{"compound": "LaYNiCu", "space_group": "#38", "method": "v2-sregTM", "remark": "doubtful", "mean Fermi velocity [10⁵ m/s]": 2.979}
{"compound": "PtAgCu2", "space_group": "#99", "system": "on the lattice of NiAgCu2", "method": "DFT (PBEsol)", "remark": "doubtful", "resistivity from phonons at 300 K (in the basal plane) [μΩ cm]": 2.731, "resistivity from phonons at 300 K (along c) [μΩ cm]": 3.178, "electron-phonon coupling constant λ": 0.139, "electrons' mean free path at 300 K [nm]": 31.60}
{"compound": "Y3Ru2Ni", "space_group": "#123", "system": "+1% biaxial strain in the (110) plane", "method": "optB88-vdW", "density of states within about 0.2 eV of the Fermi level [states/eV per atom]": 0.451}
{"compound": "TiSTe", "space_group": "#164", "method": "rVV10", "volume [Å³ per atom]": 23.3}
{"compound": "TiNbGe2As2", "space_group": "#99", "method": "DFT (r2SCAN)", "lattice constant a [Å]": 3.563, "lattice constant c [Å]": 7.936, "density [g/cm³]": 7.185, "mean distance to the nearest neighbour [Å]": 2.641, "mean distance from Nb to its 9 nearest neighbours [Å]": 2.748}
{"compound": "CsRb5OTe2", "space_group": "#8", "method": "DFT (r2SCAN)", "density [g/cm³]": 4.003, "mean distance to the nearest neighbour [Å]": 2.971, "lattice constant a [Å]": 13.74, "lattice constant b [Å]": 7.962, "lattice constant c [Å]": 6.304, "β of the conventional cell [°]": 91.18}
{"compound": "Cs4Au2BiSb", "space_group": "#38", "method": "DFT-LDA", "energy of formation [eV per atom]": -0.52}
{"compound": "Hg2SeTe", "space_group": "#160", "system": "+4.5% biaxial strain in the (11-20) plane, other dimensions held", "method": "Stillinger-Weber (force field)", "lowest optical phonon at the zone centre (negative if imaginary) [cm⁻¹]": 27.89}
{"compound": "La2NiZn", "space_group": "#38", "system": "+3% biaxial strain in the (001) plane, other dimensions held", "method": "PET-OMat-S (machine-learned potential)", "lowest optical phonon at the zone centre (negative if imaginary) [cm⁻¹]": 46.55}
{"compound": "Al2SeS", "space_group": "#10", "method": "rVV10", "hole mass (harmonic mean over directions) [m_e]": 0.439, "shear modulus (Hill average) [GPa]": 17.84, "Young's modulus (Hill average) [GPa]": 45.44, "highest zone-centre vibration of the computed cell [cm⁻¹]": 459.3, "Poisson's ratio (Hill average)": 0.273}
{"compound": "CaAgIn", "space_group": "I4/mmm", "system": "on the lattice of CaMgIn", "method": "DFT (r2SCAN)", "resistivity times mean free path, ρλ (along c) [10⁻¹⁶ Ω m²]": 34.31}
{"compound": "strontium scandate", "space_group": "#12", "method": "vdW-DF-C09", "volume [Å³ per atom]": 13.9}
{"compound": "V2AgPd5", "space_group": "#139", "system": "on the lattice of V2NiPd5", "method": "DFT (r2SCAN)", "remark": "without LO-TO splitting", "top optical phonon [cm⁻¹]": 273}
{"compound": "Mn3Pt", "space_group": "Pm-3m", "method": "hybrid DFT (HSE06)", "remark": "doubtful", "highest zone-centre vibration of the computed cell [cm⁻¹]": 299.8}
{"compound": "GeSe", "space_group": "R-3m", "method": "r2SCAN+rVV10", "remark": "without LO-TO splitting", "top optical phonon [cm⁻¹]": 258, "measured": "GeSe (gamma, hexagonal layered, P63mc): highest zone-centre phonon 269 cm⁻¹ (Raman spectroscopy)"}
{"compound": "KNa2PO3S", "space_group": "#8", "method": "MACE-MPA-0 (machine-learned potential)", "bulk modulus [GPa]": 37}
{"compound": "WPt2", "space_group": "I4/mmm", "system": "on the lattice of TaPt2", "method": "DFT-LDA", "density of states within about 0.2 eV of the Fermi level [states/eV per atom]": 0.616, "mean Fermi velocity [10⁵ m/s]": 2.265}
{"compound": "GaAlAs2", "space_group": "P2/m", "method": "DFT (r2SCAN)", "energy of formation [eV per atom]": -0.31}
{"compound": "MgLaLuSiO6", "space_group": "R3", "method": "DFT (r2SCAN)", "lowest optical phonon at the zone centre (negative if imaginary) [cm⁻¹]": 111.7, "mean electronic relative permittivity": 4.064, "long-wavelength refractive index (mean over directions)": 2.016, "birefringence (extraordinary less ordinary index)": -0.029}
{"compound": "LuTiGe", "space_group": "#129", "method": "r2SCAN+SOC", "volume [Å³ per atom]": 19.8}
{"compound": "La4N2O3", "space_group": "#12", "method": "PET-OMat-S+D3(BJ) (machine-learned potential)", "remark": "without LO-TO splitting", "top optical phonon [cm⁻¹]": 578}
{"compound": "Ca4PbTe5", "space_group": "I4/mmm", "method": "DFT (r2SCAN)", "volume [Å³ per atom]": 33.1}
{"compound": "BaVNiP2", "space_group": "#119", "system": "+0.8% biaxial strain in the (110) plane", "method": "mTASK", "net moment [μB per atom]": 0.24}
{"compound": "TiNbAlC", "space_group": "P63mc", "method": "DFT (PBEsol)", "resistivity at 300 K [μΩ cm]": 17.9, "measured": "TiNbAlC (P63/mmc): resistivity 78 μΩ cm (300 K)"}